Calculations on La15AgCu16O48 [#155] with r2SCAN+U yield a maximum local moment m_max of 0.77 μB, a saturation magnetic polarisation J_s of 0.01 T, an absolute value of the spin polarization at E_F of 43 % and an energetic preference for ferromagnetism over the lowest-lying alternative ordering of -128 meV per magnetic atom.
Calculations on Hg13Te12 [P-42m] (no spin) with r2SCAN+rVV10 yield a cell volume per atom of 34.2 Å³/atom.
Calculations on NiTi11O24 [#12] with r2SCAN+U yield a total magnetic moment per atom of 0.00 μB/atom.
With HSE06, we obtain for BaPdCl4 [#36] a cell volume per atom of 29.3 Å³/atom. When BaPdCl4 (Pbcn) is measured, the volume is 27.02 Å³/atom (diffraction).